Simulation summary

MACE-MPA-0 (machine-learned potential) predicts that Sn5Te4 in I4/mmm has a volume per atom of 33.9 Å3/atom.
r2SCAN+D3(BJ) gives TaPtTe$_{4}$ (tantalum platinum telluride) in No. 10 a volume per atom of 27.5 Å3/atom.
MACE-MPA-0+D3(BJ) (machine-learned potential) predicts that PbZn5S6 in P3m1 has a volume per atom of 21.3 Å3/atom.
r2SCAN predicts that hcp yttrium in No. 194 (+1.5% axial strain along [11$\bar{2}$0] at fixed cross-section) has an average nearest-neighbor distance of 3.566 Å, a d$_{min}$(Y–first shell) of 3.566 Å and a longest Y bond length in the first coordination shell of 3.740 Å.
MACE-MPA-0 (machine-learned potential) predicts that ZrTa$_{2}$N$_{3}$ (zirconium tantalum nitride) in No. 139 has a B$_{0}$ of 342 GPa.
PET-OMat-S (machine-learned potential) predicts that Mn2SiO4 in I-42m (remark: not the ground state) has a volume per atom of 14.3 Å3/atom. As measured, Mn2SiO4 (Pnma) has a volume of 11.62 Å³/atom (diffraction).
MACE-MPA-0 (machine-learned potential) predicts that MnZnTi2O6 in R3 (shear strain of +1.5% between the [1-100] and [11-20] directions) has a strain energy E$_{s}$ of 0.581 meV per atom and a shear stress τ of 1.123 GPa.
LDA gives ordered Hf$_{0.5}$Ti$_{0.5}$O$_{2}$ in No. 4 (remark: doubtful) a CBM effective mass of 2.20 m_0.
PBEsol gives MgZn$_{4}$CdTe$_{6}$ (magnesium zinc cadmium telluride) in No. 5 a heat of formation of -0.46 eV/atom.
PBE predicts that Al$_{2}$S$_{3}$ (aluminium sulphide) in No. 167 (under biaxial strain of +3% in the (0001) plane, other dimensions fixed) (remark: without LO-TO splitting) has a highest phonon wavenumber at q = 0 (without LO–TO splitting) of 370 cm-1.
r2SCAN gives Li$_{2}$GeO$_{3}$ (lithium metagermanate) in No. 36 a calculated E$_{g}$ of 4.40 eV. In the lab, it shows an optical gap of 6.0 eV.
LDA predicts that intermetallic Ti$_{4}$CoNiCu$_{2}$ in No. 99 (biaxial ε$_{∥}$ = +3.6%, (110) plane) has a magnetic moment of 0.11 Bohr magnetons per atom.
PW91 gives Ru2B3C in Pmn21 (remark: doubtful: it includes the strain energy of another functional's geometry) a heat of formation of 0.04 eV/atom.
B3LYP gives In$_{2}$GaAlN$_{4}$ (indium gallium aluminum nitride) in No. 39 a calculated E$_{g}$ of 2.48 eV.
MACE-MPA-0 (machine-learned potential) gives Ti$_{3}$AlN$_{4}$ (titanium aluminum nitride) in No. 166 a C44 of 154.4 GPa, a Poisson's ratio (Hill) of 0.242, an aggregate compressional wave velocity V$_{P}$ of 9.291 km/s, a polycrystalline shear wave velocity of 5.423 km/s and a Debye temperature Θ$_{D}$ from the average sound velocity of 850.0 K.
PBE+D4 gives AlAsGaSb in No. 160 (remark: without LO-TO splitting) a highest phonon wavenumber at q = 0 (without LO–TO splitting) of 363 cm-1.